Simulation summary

Sc8RePt2 in C2/m | r2SCAN | energy of the cheapest swap of two unlike atoms: 0.19 eV
WAl24Y7O48 in C2 | r2SCAN | shear modulus: 89 GPa | Young's modulus: 227 GPa
FeTaP in Pnma | r2SCAN | volume: 12.4 Å³/atom
Sn7RhO16 in R-3 | r2SCANh | computed band gap: 1.25 eV
ScNiBN in P4/nmm | r2SCAN | density: 5.32 g/cm³ | energy above competing phases: 23 meV/atom | cohesive energy: 6.14 eV/atom | states at Fermi level: 0.36 per eV per atom
Ni2KGe2 in I4/mmm | r2SCAN | shear modulus: 9 GPa | Young's modulus: 26 GPa
MoZn3Hg8Te12(011) slab in P1 | r2SCAN+rVV10 | surface energy: 0.30 J/m2
U2CaO6 in Immm | r2SCAN | largest atomic moment: 0.87 μB | magnetisation: 0.00 T | lead of parallel spins over the best other order: -3 meV per magnetic atom
AlGa2Hf2(110) slab in Fdd2 | r2SCAN | surface energy: 1.83 J/m2
ZnB2C8N8 in P-3m1 | r2SCAN+rVV10 | bulk modulus: 22 GPa
Sn8Be7VSb16 in P1 | r2SCAN | formation energy: -0.01 eV/atom
GdB2O5H in P21/c | r2SCAN | largest atomic moment: 6.85 μB | magnetisation: 0.00 T | lead of parallel spins over the best other order: -1 meV per magnetic atom
Nd3NSe3 in Pnma | GW (G₀W₀@r2SCAN) (remark: 4f levels left out) | computed band gap: 2.14 eV
TiNi2Si in P63/mmc | r2SCAN | density: 6.50 g/cm³ | energy above competing phases: 42 meV/atom | cohesive energy: 5.35 eV/atom | states at Fermi level: 0.74 per eV per atom
Mg5Tc2 in I4/mmm, (001) surface | RPBE | adsorption energy of H by RPBE: -0.20 eV
LiDy4Se5 in I4/m | r2SCAN | bulk modulus: 75 GPa
Sm2BaS4 in Pnma | r2SCAN+rVV10 | bulk modulus: 55 GPa
Mn3Ca2O8 in C2/m | r2SCAN | bulk modulus: 147 GPa [lab value: bulk modulus = 136.8 GPa (monoclinic layered, 290 K, high-pressure neutron powder diffraction)]
Co6Fe in R-3 | r2SCAN | magnetic moment: 1.94 μB/atom
wurtzite BeSe in P63mc | G₀W₀@r2SCAN | computed band gap by G0W0: 4.84 eV [lab value: BeSe (adamantine, F-43m): band gap = 4.3 eV (300 K)]
Sr3WO6 in R-3 | r2SCAN | magnetic moment: 0.00 μB/atom
PbSrGeO4 in P212121 | r2SCAN | volume: 15.7 Å³/atom
Cu8CoV7O32 in Fmm2 | r2SCAN+U+rVV10 | density: 4.67 g/cm³ | energy above competing phases: 164 meV/atom
Pr4Te3Se in R-3m | r2SCAN | volume: 31.6 Å³/atom